Simulation summary

Formula, Symmetry, Case, Theory, Atomic volume [Å3/atom], experiment
ordered CdSe0.5Te0.5, P4/nmm, -, r2SCAN+rVV10, 25, -
CsRbMnF5, Pmmm, -, DFT-HSE06, 21, -
W3Si4C7, R3m, pressure: 7.5 GPa, DFT-PBEsol, 11, -
IrSi, Pmmn, -, DFT-r2SCAN, 14, IrSi (Pnma): volume = 13.99 Å³/atom (diffraction)